DFT results

YIn2Sc2N5 (space group R-3m) was studied in DFT-PBEsol, where its lowest optical phonon frequency at Γ (imaginary shown as negative) equals 80.76 cm-1.

wolframite-type ScTaO4 (space group P2/c) (-1% uniaxial strain along [100]) was studied in r2SCAN+D3(BJ), where its low-frequency dielectric constant equals 21.7.

Within r2SCAN+D3(BJ)+SOC, Cd5SeTe4 (space group I-4m2) is found to have a theoretical E_gap of 0.81 eV. In the lab, Cd5SeTe4 (alloy, F-43m) shows a band gap of 1.43 eV (photoluminescence).

Within DFT-PBEsol, Al3Ta (space group Pm-3m) is found to have an elastic constant C44 of 91.20 GPa, a Voigt-Reuss-Hill Poisson ratio ν_VRH of 0.290, a longitudinal sound speed in the polycrystalline material of 5.603 km s⁻¹, a speed of sound (shear waves, polycrystal) of 3.045 km s⁻¹ and a Debye temperature from elastic constants of 404.4 K.